DFT results

compound  space group  method  volume per atom [Å3/atom]  measured
trigonal NaLi4Sc6Cr3O6(CO3)10  P-3  r2SCAN meta-GGA  10  -
Cu3Si2Bi3  P1  r2SCAN+rVV10  22  -
orthorhombic Rh2PtSn  Pmmn  r2SCAN meta-GGA  16  -
CuCdO2  P2/c  r2SCAN+U  12  -
monoclinic MgCrC2O6  C2/m  r2SCAN+U+rVV10  11  -
Zr4IrSi4  C2/m  r2SCAN meta-GGA  17  -
BiMoO3  P-1  r2SCAN+rVV10  15  -
orthorhombic HfRu2Te6  Pmn21  r2SCAN+rVV10  25  -
delafossite YCuO2  R-3m  r2SCAN meta-GGA  15  -
beta-quartz-type AlPO4  -  r2SCAN meta-GGA  14  AlPO4 (P3121): volume 12.89 Å³/atom (diffraction)
triclinic SrMnWO6  P-1  r2SCAN+U  14  -
orthorhombic ScTi3Sb4  Fmmm  r2SCAN+rVV10  21  -